compound  symmetry  system  method  remark  result  expt.
Ba5P4  No. 64  Cs(Ba) (14-fold site), 1 in 20  LDA  -  calculated width of the largest electronic gap close to EF 0.805 eV; calculated occupied-unoccupied gap 0.000 eV  -
scheelite-type yttrium vanadate  No. 88  Cd(Y), 1 in 4  GGA-PBEsol  -  calculated width of the largest electronic gap close to EF 2.578 eV; calculated occupied-unoccupied gap 0.000 eV  YVO4 (I41/amd): optical gap 3.78 eV (at an unstated temperature, by optical absorption, on a single crystal)
ditantalum pentoxide  No. 65  -  HSE  -  calculated width of the largest electronic gap close to EF 3.680 eV; calculated occupied-unoccupied gap 3.680 eV  Ta2O5 (phase not stated): band gap 4.0 eV
Cd3Hg3S5Se  No. 1  S(i)^{0}, 36-atom cell  WC  -  calculated width of the largest electronic gap close to EF 0.318 eV; calculated occupied-unoccupied gap 0.318 eV  -
half-Heusler lithium magnesium nitride  -  Pb(Li), 1 in 16  HSE  doubtful  calculated width of the largest electronic gap close to EF 1.512 eV; total spin magnetic moment of the cell 0.249 Bohr magnetons; maximum local spin moment 0.031 Bohr magnetons  undoped LiMgN (alloy, Fm-3m): band gap 3.3 eV
Zn2GeSiN4  I-42m  -  DD-r2SCANH  -  calculated width of the largest electronic gap close to EF 3.789 eV; calculated occupied-unoccupied gap 3.789 eV  -
CuPtF6  No. 2  -  HSE  doubtful  calculated width of the largest electronic gap close to EF 3.493 eV  -
Sc2S2Se  No. 71  -  PBE0  -  calculated width of the largest electronic gap close to EF 2.923 eV; calculated occupied-unoccupied gap 2.923 eV  -
K3Au3As2  No. 166  K(Au)^{0}, 32-atom cell  sX-LDA  -  calculated width of the largest electronic gap close to EF 0.551 eV; calculated occupied-unoccupied gap 0.551 eV  -
NiV2O6  C2/c  neutral O interstitial, 36-atom cell  r²SCAN  -  calculated width of the largest electronic gap close to EF 1.804 eV; calculated occupied-unoccupied gap 1.804 eV  -
β-indium(II) selenide  No. 194  Fe(In), 1 in 16  r2SCANh  -  calculated width of the largest electronic gap close to EF 0.937 eV; calculated occupied-unoccupied gap 0.937 eV; total spin magnetic moment of the cell 5 Bohr magnetons; maximum local spin moment 3.749 Bohr magnetons  InSe (P63/mmc): band gap 1.34 eV (as the energy of the lowest free exciton, at 17 K, by optical absorption, on a single crystal)
SnSSe  No. 186  -  HSE06+D3(BJ)  -  calculated width of the largest electronic gap close to EF 1.505 eV; calculated occupied-unoccupied gap 1.505 eV  SnSSe (alloy, P-3m1): band gap 1.59 eV (nanostructure, diffuse reflectance)